ordered Cd<sub>0.25</sub>Hg<sub>0.75</sub>Te (R3m) (2 GPa) was studied in HISS, where its calculated smallest direct gap equals 0.672 eV.
Within HSE06 hybrid DFT, Zn<sub>3</sub>V<sub>2</sub>O<sub>8</sub> (P-1) (15 GPa) is found to have a calculated smallest direct gap of 3.981 eV. Measurements on Zn3V2O8 (Cmce) at ambient pressure find a band gap of 2.96 eV (powder, UV-vis absorption edge with integrating sphere).
Within SCAN+rVV10, SnZnS2 (P63mc) is found to have a calculated smallest direct gap of 1.861 eV.
Within HSE06 hybrid DFT, Be<sub>2</sub>SnSiAs<sub>4</sub> (I-4) is found to have a calculated smallest direct gap of 1.673 eV.
ordered In<sub>0.5</sub>Al<sub>0.5</sub>S (C2/c) (cell parameters taken from InAlSe<sub>2</sub>) was studied in AK13, where its calculated smallest direct gap equals 1.788 eV.
Within DD-RSH-CAM, Sr3Ti2SnO9 (P-3m1) (-3.6% uniaxial strain along [11-20]) is found to have a calculated smallest direct gap of 5.666 eV.
Within HSE06 hybrid DFT, NaTe (C2/m) is found to have a calculated smallest direct gap of 1.353 eV.
InB<sub>4</sub>N<sub>5</sub> (Imm2) was studied in DFT (PBEsol), where its calculated smallest direct gap equals 2.182 eV.
Within WC, rock salt MgO is found to have a calculated smallest direct gap of 4.715 eV. Measurements on MgO (Fm-3m) find a band gap of 7.7 eV (approximate).
Within MS2, CdSO4 (I-4) is found to have a calculated smallest direct gap of 4.494 eV.
HgPb<sub>4</sub>S<sub>5</sub> (R-3m) was studied in PBE0, where its calculated smallest direct gap equals 1.572 eV.
Pb2Cd2SSe3 (Pm) (+1.2% shear strain between [001] and [010]) was studied in mTASK, where its calculated smallest direct gap equals 1.410 eV.
Within WC, Ca6HfO8 (Fm-3m) is found to have a calculated smallest direct gap of 4.060 eV.
Hf<sub>3</sub>S<sub>2</sub>Se<sub>3</sub>Te (Cm) was studied in r2SCAN0, where its calculated smallest direct gap equals 1.600 eV.
Within HSE06 hybrid DFT, Na2CaHfTe4 (P2/m) (at 6 GPa) is found to have a calculated smallest direct gap of 0.549 eV.
SrO (F-43m) (cell parameters taken from BaO) was studied in HSE06 hybrid DFT, where its calculated smallest direct gap equals 3.785 eV. Experiment gives unstrained SrO (phase not stated) a smallest direct gap of 5.79 eV (2 K, at X).
CaB2SiS6 (P1) was studied in DSH, where its calculated smallest direct gap equals 4.389 eV.
beta-As<sub>2</sub>Te<sub>3</sub> (-4.5% [0001] uniaxial strain, lateral dimensions fixed) was studied in mBJ (remark: doubtful: the gap is so narrow that the bands may be crossed or inverted), where its calculated smallest direct gap equals 0.130 eV. In experiments on unstrained As2Te3 (monoclinic, C2/m), the band gap is 1.0 eV (0 K).
PbCd<sub>3</sub>S<sub>4</sub> (Cm) (+2% isotropic strain within the (100) plane) was studied in HSE06 hybrid DFT, where its calculated smallest direct gap equals 2.676 eV, its energy relative to the unstrained cell equals 4.016 meV/atom and its mean in-plane stress, positive in tension equals 1.133 GPa.
Within r2SCAN meta-GGA, rhombohedral perovskite BiAlO<sub>3</sub> (+1.6% isotropic strain within the (11-20) plane) is found to have a calculated smallest direct gap of 3.526 eV.
Within mBJ, ZrSi2O6 (P-31m) is found to have a calculated smallest direct gap of 4.991 eV.
ZnHg<sub>4</sub>S<sub>4</sub>Te (I-4) was studied in HSE06 hybrid DFT, where its calculated smallest direct gap equals 0.670 eV, its hole mass (harmonic mean over directions) equals 0.164 m_e, its shear modulus (Hill average) equals 19.36 GPa, its Young's modulus (Hill average) equals 52.11 GPa, its elastic constant C11 equals 78.03 GPa and its elastic constant C12 equals 42.18 GPa.
Ca3La4O9 (R32) was studied in r2SCAN0, where its calculated smallest direct gap equals 5.814 eV.
Within DFT (PBEsol), Na2ZnGeS3Te (Cm) (on the lattice of Ag2ZnGeS3Te) is found to have a calculated smallest direct gap of 1.047 eV.
Within BLYP, Ga<sub>2</sub>Al<sub>3</sub>P<sub>3</sub>As<sub>2</sub> (R3m) (-0.5% isotropic strain within the (0001) plane) is found to have a calculated smallest direct gap of 1.376 eV.
Within r2SCANh, Cd<sub>4</sub>Zn<sub>4</sub>S<sub>5</sub>Se<sub>3</sub> (P3m1) is found to have a calculated smallest direct gap of 1.667 eV.
Within HSE06 hybrid DFT, CsMgBeBr<sub>5</sub> (P1) (cell parameters taken from CsMgBeCl<sub>5</sub>) is found to have a calculated smallest direct gap of 5.660 eV.
Within HSE06 hybrid DFT, SrZrSO<sub>6</sub> (P312) is found to have a calculated smallest direct gap of 4.061 eV.
GePb2Si2C4Sn (P1) (-0.5% uniaxial strain along [001]) was studied in OFR2, where its calculated smallest direct gap equals 0.519 eV.
Within SOGGA, MgCdZn<sub>3</sub>O<sub>5</sub> (Imm2) is found to have a calculated smallest direct gap of 0.534 eV.
Y2OSeF2 (R-3m) was studied in RS-DDH+SOC, where its calculated smallest direct gap equals 4.266 eV.
Within HSE06 hybrid DFT, half-Heusler ScRhTe is found to have a calculated smallest direct gap of 0.999 eV.